Calculated properties

rigid-ion Morse (force field) predicts that GeSi2O6 in #21 (biaxial ε_∥ = -1%, (100) plane) has a volume per atom of 14.7 Å³/atom.

r2SCAN gives diamond cubic Si in #227 a volume per atom of 20.1 Å³/atom. When it is measured, the volume is 20.02 Å³/atom (diffraction).

r²SCAN+SOC predicts that IrO2 in P42/mnm (-1% uniaxial strain along [110]) has a volume per atom of 10.6 Å³/atom. In experiments on unstrained IrO2 (P42/mnm), the volume is 10.68 Å³/atom (diffraction).

PBEsol+D3 predicts that LiAsBr4 in #12 has a volume per atom of 25.1 Å³/atom.

r2SCAN gives D023 Al3Hf (biaxial ε_∥ = +1%, (110) plane) a volume per atom of 17.1 Å³/atom.

PBE gives KLaHfTiO6 in F-43m a volume per atom of 13.1 Å³/atom.

r2SCAN predicts that WZr4C5 in #166 has a volume per atom of 12.4 Å³/atom.

MACE-MPA-0 (machine-learned potential) gives InSe in #140 a volume per atom of 29.3 Å³/atom.